DFT results

tetragonal thallium indium diselenide in I4/mcm / vdW-DF2 / mean atomic volume: 32.8 Å3/atom [measured: volume 27.77 Å³/atom (diffraction)]
CdGa2Se4 (cadmium gallium selenide) in I-4, at the lattice parameters of CdGa2S4 / GGA-PBEsol / directionally averaged hole effective mass (harmonic mean): 0.229 m0